When SbAlP2 (space group R3m, No. 160) is calculated with DFT (LDA), the C44 is -23.92 GPa.

We ran PET-OMat-S (machine-learned potential) on CdSnSTe (space group P4/mmm) and found that its C44 is 16.46 GPa, its ν_H is 0.292, its longitudinal wave velocity of the polycrystalline aggregate is 3.634 km s⁻¹, its transverse elastic wave velocity in the polycrystal is 1.970 km s⁻¹ and its elastic Debye temperature θ_D is 217.5 K.

We ran DFT (LDA) on BaAgAs (space group P6_3/mmc, No. 194) and found that its C44 is 32.19 GPa, its ν_H is 0.251, its longitudinal wave velocity of the polycrystalline aggregate is 3.913 km s⁻¹, its transverse elastic wave velocity in the polycrystal is 2.257 km s⁻¹ and its elastic Debye temperature θ_D is 252.3 K.

When CoIr2Si6 (space group P-3m1, No. 164) is calculated with MACE-MPA-0 (machine-learned potential), the C44 is 34.66 GPa.

We ran MACE-MPA-0 (machine-learned potential) on Zn6SSe4Te (space group P3m1) and found that its C44 is 20.17 GPa, its ν_H is 0.310, its longitudinal wave velocity of the polycrystalline aggregate is 4.177 km s⁻¹, its transverse elastic wave velocity in the polycrystal is 2.190 km s⁻¹ and its elastic Debye temperature θ_D is 252.4 K.

When LiPdCd2 (space group Fm-3m, No. 225) (P = 5 GPa) is calculated with DFT (r2SCAN), the C44 is 62.02 GPa and the ν_H is 0.377.

We ran SevenNet-0 (machine-learned potential) on Ce2GdO3 (space group P-3m1, No. 164) and found that its C44 is 79.15 GPa, its ν_H is 0.341, its longitudinal wave velocity of the polycrystalline aggregate is 5.256 km s⁻¹, its transverse elastic wave velocity in the polycrystal is 2.582 km s⁻¹ and its elastic Debye temperature θ_D is 348.8 K.

We ran PET-OMat-S (machine-learned potential) on MgCu4O5 (space group I-4m2) and found that its C44 is 38.38 GPa.

When Ta4VC5 (space group R-3m, No. 166) is calculated with PET-OMat-S (machine-learned potential), the C44 is 213.9 GPa, the ν_H is 0.252, the longitudinal wave velocity of the polycrystalline aggregate is 6.561 km s⁻¹, the transverse elastic wave velocity in the polycrystal is 3.779 km s⁻¹ and the elastic Debye temperature θ_D is 565.0 K.

We ran EAM (force field) on CoAg2 (space group P-3m1) (remark: not the ground state) and found that its C44 is 40.61 GPa, its ν_H is 0.342, its longitudinal wave velocity of the polycrystalline aggregate is 4.412 km s⁻¹, its transverse elastic wave velocity in the polycrystal is 2.163 km s⁻¹ and its elastic Debye temperature θ_D is 292.1 K.

We ran PET-OMat-S (machine-learned potential) on Mg6AuCu (space group P4/mmm, No. 123) and found that its C44 is 37.19 GPa.

When CoFeNi (space group P3m1, No. 156) is calculated with EAM (force field), the C44 is 48.96 GPa, the ν_H is 0.340, the longitudinal wave velocity of the polycrystalline aggregate is 5.179 km s⁻¹, the transverse elastic wave velocity in the polycrystal is 2.548 km s⁻¹ and the elastic Debye temperature θ_D is 381.1 K. In experiments on CoFeNi (alloy, Fm-3m), the Poisson's ratio is 0.34 (isotropic average from single-crystal sound velocities).

When double perovskite Cs2AgInBr6 (space group Fm-3m, No. 225) is calculated with DFT-PBE, the C44 is 8.42 GPa and the ν_H is 0.415.

We ran PET-MAD-S 1.6 (machine-learned potential) on LaAlInN3 (space group P3m1, No. 156) and found that its C44 is 53.52 GPa, its ν_H is 0.361, its longitudinal wave velocity of the polycrystalline aggregate is 5.727 km s⁻¹, its transverse elastic wave velocity in the polycrystal is 2.667 km s⁻¹ and its elastic Debye temperature θ_D is 381.9 K.

When NbCoNiSi2 (space group I-4m2, No. 119) is calculated with PET-OMat-S (machine-learned potential), the C44 is 90.55 GPa.

We ran MACE-MPA-0 (machine-learned potential) on In3GaSb2As2 (space group P3m1) and found that its C44 is 17.88 GPa, its ν_H is 0.307, its Vickers hardness (empirical model) is 3.001 GPa, its longitudinal wave velocity of the polycrystalline aggregate is 3.665 km s⁻¹, its transverse elastic wave velocity in the polycrystal is 1.934 km s⁻¹ and its elastic Debye temperature θ_D is 203.7 K.

We ran SevenNet-l3i5 (machine-learned potential) on LaYFe2O6 (space group P-3m1) (remark: not the ground state) and found that its C44 is 75.58 GPa, its ν_H is 0.352, its longitudinal wave velocity of the polycrystalline aggregate is 6.335 km s⁻¹, its transverse elastic wave velocity in the polycrystal is 3.026 km s⁻¹ and its elastic Debye temperature θ_D is 422.6 K.

We ran PET-MAD-S 1.6 (machine-learned potential) on MoB2 (space group P6/mmm, No. 191) (at the lattice parameters of VB2) and found that its C44 is 259.3 GPa, its ν_H is 0.307, its longitudinal wave velocity of the polycrystalline aggregate is 9.284 km s⁻¹, its transverse elastic wave velocity in the polycrystal is 4.901 km s⁻¹ and its elastic Debye temperature θ_D is 825.4 K. Measurements on unstrained MoB2 (phase not stated) find a Debye temperature of 534 K (calorimetric, low temperature, acoustic modes only convention, low-temperature heat capacity).

When La5AlO9 (space group R3) is calculated with SevenNet-l3i5+D3(BJ) (machine-learned potential), the C44 is 22.72 GPa, the ν_H is 0.413, the longitudinal wave velocity of the polycrystalline aggregate is 4.540 km s⁻¹, the transverse elastic wave velocity in the polycrystal is 1.746 km s⁻¹ and the elastic Debye temperature θ_D is 235.6 K.

When MgHgO2 (space group P3m1, No. 156) is calculated with MACE-MPA-0 (machine-learned potential), the C44 is 9.69 GPa, the ν_H is 0.392, the longitudinal wave velocity of the polycrystalline aggregate is 3.943 km s⁻¹, the transverse elastic wave velocity in the polycrystal is 1.665 km s⁻¹ and the elastic Debye temperature θ_D is 227.0 K.

We ran PET-OMat-S (machine-learned potential) on InGa3N3As (space group P3m1, No. 156) and found that its C44 is 50.16 GPa, its ν_H is 0.289, its Vickers hardness (empirical model) is 7.938 GPa, its longitudinal wave velocity of the polycrystalline aggregate is 5.467 km s⁻¹, its transverse elastic wave velocity in the polycrystal is 2.977 km s⁻¹ and its elastic Debye temperature θ_D is 397.1 K.

We ran PET-OMat-S+D3(BJ) (machine-learned potential) on AlBP2 (space group P-6m2) and found that its C44 is 1.49 GPa and its ν_H is 0.382.

We ran PET-MAD-S 1.6+D3(BJ) (machine-learned potential) on InGaAlSb3 (space group P3m1, No. 156) and found that its C44 is 21.88 GPa, its ν_H is 0.283, its Vickers hardness (empirical model) is 3.681 GPa, its longitudinal wave velocity of the polycrystalline aggregate is 3.929 km s⁻¹, its transverse elastic wave velocity in the polycrystal is 2.161 km s⁻¹ and its elastic Debye temperature θ_D is 229.3 K.

When TaNb4N5 (space group R-3m, No. 166) is calculated with PET-OMAD-S (machine-learned potential), the C44 is 212.3 GPa.

We ran PET-MAD-S 1.6 (machine-learned potential) on WAl5 (space group P6_322, No. 182) and found that its C44 is 90.15 GPa.

We ran GFN1-xTB (tight binding) on GaAlP2 (space group P3m1) and found that its C44 is 29.25 GPa, its ν_H is 0.274, its Vickers hardness (empirical model) is 5.513 GPa, its longitudinal wave velocity of the polycrystalline aggregate is 6.244 km s⁻¹, its transverse elastic wave velocity in the polycrystal is 3.487 km s⁻¹ and its elastic Debye temperature θ_D is 412.9 K.

We ran SevenNet-l3i5 (machine-learned potential) on beta-Sn3N4 (space group P63/m) and found that its C44 is 31.48 GPa.

We ran GFN1-xTB (tight binding) on 2H-InAs and found that its C44 is 11.16 GPa, its ν_H is 0.375, its Vickers hardness (empirical model) is 2.191 GPa, its longitudinal wave velocity of the polycrystalline aggregate is 3.598 km s⁻¹, its transverse elastic wave velocity in the polycrystal is 1.609 km s⁻¹ and its elastic Debye temperature θ_D is 177.7 K. Measurements on InAs (F-43m) find a Poisson's ratio of 0.3, a longitudinal speed of sound of 4.2 km/s and a transverse speed of sound of 2.35 km/s. Measurements on InAs (sphalerite, F-43m) find a Vickers hardness of 3.3 GPa and a Debye temperature of 249 K (0 K).

When KSnAsCl2 (space group P-6m2, No. 187) is calculated with PET-OMat-S (machine-learned potential), the C44 is 6.14 GPa.

When δ-TiN is calculated with DFT (r2SCAN), the C44 is 180.5 GPa, the ν_H is 0.222, the longitudinal wave velocity of the polycrystalline aggregate is 10.23 km s⁻¹, the transverse elastic wave velocity in the polycrystal is 6.117 km s⁻¹ and the elastic Debye temperature θ_D is 952.4 K. Experimentally, TiN (Fm-3m) has a C44 of 163 GPa (cubic), a Poisson's ratio of 0.25, a longitudinal speed of sound of 9.4 km/s (Brillouin scattering), a transverse speed of sound of 5.72 km/s (Brillouin scattering) and a Debye temperature of 636 K (rock-salt (B1)).

We ran DFT-PBE on In2PAs (space group R3m, No. 160) (remark: doubtful) and found that its C44 is 24.34 GPa, its ν_H is 0.283, its Vickers hardness (empirical model) is 4.089 GPa, its longitudinal wave velocity of the polycrystalline aggregate is 4.245 km s⁻¹, its transverse elastic wave velocity in the polycrystal is 2.333 km s⁻¹ and its elastic Debye temperature θ_D is 255.0 K.

When Y3AlN4 (space group P3m1, No. 156) is calculated with PET-OMAD-S (machine-learned potential), the C44 is 67.36 GPa, the ν_H is 0.391, the longitudinal wave velocity of the polycrystalline aggregate is 5.517 km s⁻¹, the transverse elastic wave velocity in the polycrystal is 2.334 km s⁻¹ and the elastic Debye temperature θ_D is 313.2 K.